Simulation summary

crystal & symmetry & case & theory & remark & result & measured \\
\hline
In3GaNSb3 & Pm & - & r2SCAN+rVV10 & - & density of states within about 0.2 eV of the Fermi level 0.270 states/eV per atom & - \\
tetragonal HfZrMoCu & P4mm & - & SCAN & - & density of states within about 0.2 eV of the Fermi level 0.835 states/eV per atom; mean Fermi velocity 4.040 10⁵ m/s & - \\
tetragonal FePd$_2$Cu & P4/mmm & under uniaxial strain of +0.75% in the [001] direction & PBEsol+SOC & - & density of states within about 0.2 eV of the Fermi level 0.711 states/eV per atom; largest spin moment on one atom 3.009 μB; largest orbital moment on one atom, in size 0.073 μB & - \\
cubic Y$_3$ScO & Pm-3m & - & BEEF-vdW & - & density of states within about 0.2 eV of the Fermi level 1.283 states/eV per atom; shear modulus (Hill average) 23.92 GPa; Young's modulus (Hill average) 64.08 GPa; elastic constant C11 76.93 GPa; elastic constant C12 61.43 GPa; elastic constant C44 48.50 GPa & - \\
rhombohedral LaPtNiAl & R3m & - & HISS+SOC & - & density of states within about 0.2 eV of the Fermi level 0.445 states/eV per atom; mean Fermi velocity 5.460 10⁵ m/s & - \\
tetragonal VMoN & P4/nmm & - & rVV10 & - & density of states within about 0.2 eV of the Fermi level 0.615 states/eV per atom & - \\
tetragonal YbCu$_2$Si$_2$ & I4/mmm & - & DFT-PBEsol & - & density of states within about 0.2 eV of the Fermi level 0.292 states/eV per atom & - \\
tetragonal VNb$_3$ & P4/mmm & - & MS2 & - & density of states within about 0.2 eV of the Fermi level 1.705 states/eV per atom; mean Fermi velocity 3.994 10⁵ m/s & - \\
tetragonal Sc$_2$HfCu & P4/mmm & - & DFT-PBEsol & - & density of states within about 0.2 eV of the Fermi level 1.018 states/eV per atom; mean Fermi velocity 2.798 10⁵ m/s & - \\
Sc3CoAl3Si2 & P-62m & - & r2SCAN+rVV10 & - & density of states within about 0.2 eV of the Fermi level 0.313 states/eV per atom & - \\
ScZr2MgN & P4/mmm & - & hybrid DFT (HSE06) & - & density of states within about 0.2 eV of the Fermi level 0.356 states/eV per atom & - \\
YAuZnIn & F-43m & - & r2SCAN+rVV10 & - & density of states within about 0.2 eV of the Fermi level 0.296 states/eV per atom; mean Fermi velocity 10.04 10⁵ m/s & - \\
tetragonal V$_2$Tl & I4/mmm & fixed Nb$_2$Tl cell & rSCAN & - & density of states within about 0.2 eV of the Fermi level 0.878 states/eV per atom; mean Fermi velocity 3.065 10⁵ m/s & - \\
hexagonal Nb$_4$C$_2$SnS & P-6m2 & - & MS2 & - & density of states within about 0.2 eV of the Fermi level 0.437 states/eV per atom & - \\
rhombohedral In$_5$N$_2$P$_2$As & R3m & (0001) biaxial strain, ε = +0.8% & TASK & - & density of states within about 0.2 eV of the Fermi level 0.059 states/eV per atom & - \\
Y2Ni2GeSi & P-6m2 & - & DFT (LDA) & - & density of states within about 0.2 eV of the Fermi level 0.941 states/eV per atom; shear modulus (Hill average) 43.83 GPa; Young's modulus (Hill average) 116.3 GPa; elastic constant C11 216.5 GPa; elastic constant C12 109.5 GPa; elastic constant C13 102.0 GPa & - \\
Ta2CrFe & Fm-3m & - & DFT (LDA) & - & density of states within about 0.2 eV of the Fermi level 0.544 states/eV per atom; mean Fermi velocity 3.093 10⁵ m/s & - \\
cubic VPt & Pm-3m & fixed VRu cell & BLYP & doubtful & density of states within about 0.2 eV of the Fermi level 1.732 states/eV per atom; mean Fermi velocity 3.215 10⁵ m/s; spin polarisation near the Fermi level 38.46 % & - \\
hexagonal YCu$_2$Zn$_3$ & P6/mmm & - & r2SCAN+rVV10 & - & density of states within about 0.2 eV of the Fermi level 0.439 states/eV per atom & - \\
CoNi3 & R-3m & - & hybrid DFT (HSE06) & doubtful: the cells may be in different spin or electronic states, so their differences needn't come from the stated change & density of states within about 0.2 eV of the Fermi level 0.440 states/eV per atom; spin polarisation near the Fermi level -52.61 %; largest spin moment on one atom 2.128 μB & CoNi3 (alloy, Fm-3m): ordered moment = 1.9 μB (for Co, neutron diffuse scattering) \\
GaAl3N2As2 & P3m1 & - & HISS & - & density of states within about 0.2 eV of the Fermi level 0.051 states/eV per atom & - \\
hexagonal Nb$_2$Al & P6$_3$/mmc & - & AM05 & - & density of states within about 0.2 eV of the Fermi level 0.753 states/eV per atom & - \\
HfTiCu & I4mm & +3% uniaxial strain along [100] & r2SCAN+SOC & - & density of states within about 0.2 eV of the Fermi level 0.527 states/eV per atom; mean Fermi velocity 3.296 10⁵ m/s; energy relative to the unstrained cell 6.436 meV/atom; uniaxial stress, positive in tension 4.021 GPa & - \\
trigonal Co$_2$Zn$_2$Ge & P-3m1 & under uniaxial strain of -1.6% in the [11-20] direction & DFT-PBEsol & - & density of states within about 0.2 eV of the Fermi level 0.618 states/eV per atom; energy relative to the unstrained cell 1.832 meV/atom; uniaxial stress, positive in tension -2.697 GPa & - \\
hexagonal ScCu$_2$Ga$_3$ & P6/mmm & - & hybrid DFT (HSE06) & - & density of states within about 0.2 eV of the Fermi level 0.252 states/eV per atom & - \\
fluorite-type LaH2 & Fm-3m & +2% biaxial strain in the (110) plane & DFT (r2SCAN) & - & density of states within about 0.2 eV of the Fermi level 0.314 states/eV per atom; mean Fermi velocity 5.220 10⁵ m/s; Drude plasma energy (mean over directions) 3.889 eV; resistivity times mean free path, ρλ (mean over directions) 17.72 10⁻¹⁶ Ω m²; energy relative to the unstrained cell 5.182 meV/atom; mean in-plane stress, positive in tension 2.643 GPa & LaH2 (Fm-3m): plasma energy = 3.88 eV (film, ellipsometry) \\
tetragonal MgCu & P4/mmm & fixed MgNi cell & DFT (LDA) & - & density of states within about 0.2 eV of the Fermi level 0.270 states/eV per atom; mean Fermi velocity 11.76 10⁵ m/s & - \\
rhombohedral TiMo$_6$ & R-3m & fixed VMo$_6$ cell & DFT (r2SCAN) & - & density of states within about 0.2 eV of the Fermi level 0.469 states/eV per atom & - \\
tetragonal IrRh$_2$Pt & I-4m2 & - & hybrid DFT (HSE06) & - & density of states within about 0.2 eV of the Fermi level 0.959 states/eV per atom; mean Fermi velocity 5.222 10⁵ m/s & - \\
rhombohedral Ba$_2$Zn$_3$Ag & R-3m & - & DFT (r2SCAN) & - & density of states within about 0.2 eV of the Fermi level 0.805 states/eV per atom; Drude plasma energy (mean over directions) 4.310 eV; Drude plasma energy (in the basal plane) 4.500 eV; Drude plasma energy (along c) 3.901 eV; resistivity times mean free path, ρλ (mean over directions) 12.54 10⁻¹⁶ Ω m²; resistivity times mean free path, ρλ (in the basal plane) 11.41 10⁻¹⁶ Ω m² & - \\
monoclinic Zn$_2$Sn$_2$Bi$_3$As & C2 & - & LAK & - & density of states within about 0.2 eV of the Fermi level 0.026 states/eV per atom & - \\
Mn$_2$AlB$_2$ MAB phase & Cmmm & (001) biaxial strain, ε = +1% & BEEF-vdW & - & density of states within about 0.2 eV of the Fermi level 0.488 states/eV per atom; spin polarisation near the Fermi level 25.83 %; largest spin moment on one atom 0.427 μB; energy relative to the unstrained cell 2.895 meV/atom; mean in-plane stress, positive in tension 5.150 GPa & unstrained Mn2AlB2 (Cmmm): ordered moment = 0.71 μB (for Mn, 1.6 K, neutron powder diffraction) \\